First-principles data

AgMg<sub>2</sub>GaS<sub>4</sub>(1 0 2) surface in I-42m was studied in the study of adsorption in HSE06 (starting from r2SCAN's structures), where its adsorption energy of CO by HSE06 equals -0.43 eV.
Va<sub>Si</sub><sup>×</sup> in Zn<sub>2</sub>SiO<sub>5</sub> in Imm2 was studied in r2SCAN meta-GGA, where its change of the net moment by a vacancy equals 0.00 μB.
Sm<sub>2</sub>ZnSb<sub>4</sub> in P-4m2 was studied in r2SCAN+rVV10 (remark: 4f moments left out), where its net magnetic moment equals 0.00 μB per atom.
Ga3VO7 in R3m was studied in a search for hops corrected in HSE06 (with a learned potential, which alone relaxed some or all structures), where its migration barrier for interstitial Cu along the easiest path, by HSE06 equals 0.286 eV.
Within HSE06 hybrid DFT, ZnMnCr4S8 in F-43m is found to have a calculated least direct gap of 1.85 eV.
Within HSE06 hybrid DFT, Ag8Hg3MnGe4O16 in Imm2 is found to have a calculated band gap of 0.00 eV.
Sr2La2CoFeO8 in Amm2 was studied in r2SCAN meta-GGA, where its largest atomic moment equals 3.69 μB, its magnetisation equals 0.00 T and its lead of parallel spins over the best other order equals -22 meV per magnetic atom.
Within the study of doping limits (r2SCAN+rVV10, against HSE06's band edges), NaGeSbO<sub>5</sub> in C2/c is found to have a n-type doping limit below the conduction-band bottom of -0.13 eV and a p-type doping limit above the valence-band top of 1.29 eV.
Al2BiP in I-42d was studied in r2SCAN+rVV10, where its density equals 4.81 g/cm³, its energy above competing phases equals 66 meV/atom and its cohesive energy equals 3.69 eV/atom.
10H-ZnS in P63mc was studied in r2SCAN meta-GGA, where its formation energy equals -0.98 eV per atom. Experiment gives ZnS (cubic, F-43m) a formation enthalpy of -205.2 kJ/mol (298 K).
Y<sub>3</sub>C in Immm was studied in optB86b-vdW, where its net magnetic moment equals 0.00 μB per atom.
Ga<sub>2</sub>GeTe in I-42d was studied in r2SCAN+rVV10, where its elongation of the equilibrium shape equals 1.04, its flatness of the equilibrium shape equals 1, its share of the equilibrium shape on its main form of face equals 38 %, its mean surface energy of the equilibrium shape equals 0.762 J/m², its formation energy of a 5 nm particle equals -0.069 eV per atom and its sphericity of the equilibrium shape equals 0.96.
CuPt-ordered Ga<sub>2</sub>AsP(01-15) surface was studied in r2SCAN meta-GGA (remark: may be polar), where its surface energy equals 1.05 J/m².
MgHf<sub>3</sub>N<sub>4</sub>(0 0 1) surface in I4/mmm was studied in r2SCAN+rVV10, where its surface energy equals 1.85 J/m².
AlAsO<sub>3</sub> (aluminum arsenite) in R-3 was studied in HSE06 hybrid DFT, where its net magnetic moment equals 0.00 μB per atom.
Within r2SCAN meta-GGA, Y<sub>2</sub>In in P6<sub>3</sub>/mmc (remark: the magnetic order is undecided) is found to have a largest atomic moment of 0.34 μB, a magnetisation of 0.00 T, a size of the spin polarisation at Fermi level of 0.00 % and a lead of parallel spins over the best other order of -3 meV per magnetic atom.
Ba<sub>4</sub>SrAu<sub>2</sub>O<sub>8</sub> in I4/mmm was studied in r2SCAN meta-GGA, where its formation energy equals -2.10 eV per atom.
Within HSE06 hybrid DFT, Cd<sub>4</sub>ZnTe<sub>5</sub> in I-4 is found to have a calculated least direct gap of 1.69 eV. In experiments on Cd4ZnTe5 (alloy, F-43m), the band gap is 1.57 eV (300 K, optical transmission cut-on).
Within r2SCAN meta-GGA, Y2NS in R-3m is found to have a shear modulus of 84 GPa and a Young's modulus of 207 GPa.
Fe<sub>5</sub>Co<sub>4</sub>Ge(1 0 1) surface in C2/m was studied in r2SCAN meta-GGA, where its work function equals 4.83 eV.
Gd2Co2In in Cmmm was studied in r2SCAN meta-GGA, where its volume equals 21.4 Å³ per atom.
Zn<sub>2</sub>InBi<sub>5</sub>(2 0 -1) surface in Cm was studied in RPBE (remark: relaxed again to a volume 9% larger than its try's), where its adsorption energy of H by RPBE equals 0.42 eV.
Within r2SCAN meta-GGA, BaCuTe<sub>2</sub>(0 0 1) surface in P4/nmm is found to have a work function of 4.84 eV.
Va<sub>Te</sub><sup>×</sup> in Na<sub>2</sub>WTe<sub>4</sub>O<sub>12</sub> in C2/c (Te-rich) was studied in r2SCAN+rVV10, where its formation energy equals 5.28 eV.
In<sub>3</sub>AsTe<sub>2</sub> in Immm was studied in r2SCAN meta-GGA (remark: with spin-orbit coupling), where its energy above competing phases equals 122 meV/atom.
Within r2SCAN meta-GGA, α-quartz beryllium fluoride in P3<sub>1</sub>21 is found to have a volume of 10.8 Å³ per atom. When it is measured, the volume is 11.21 Å³/atom (100 K, diffraction).
Within r2SCAN meta-GGA, the (130) surface of CsHgSbSe3 in Cmc21 is found to have a surface energy of 0.14 J/m².
Within r2SCAN+rVV10, Cs<sub>3</sub>CuS<sub>2</sub> in R-3c is found to have a bulk modulus of 19 GPa.
Within r2SCAN meta-GGA, CsDySe2 in R-3m is found to have a volume of 32.5 Å³ per atom.
Zr<sub>4</sub>SiN<sub>2</sub>H in Cmcm was studied in r2SCAN meta-GGA, where its net magnetic moment equals 0.00 μB per atom.
Bi7CoSb24S48 in P1 was studied in r2SCAN+rVV10, where its calculated band gap equals 0.92 eV.
ZrZnGe2 in P4/nmm was studied in r2SCAN meta-GGA, where its bulk modulus equals 112 GPa.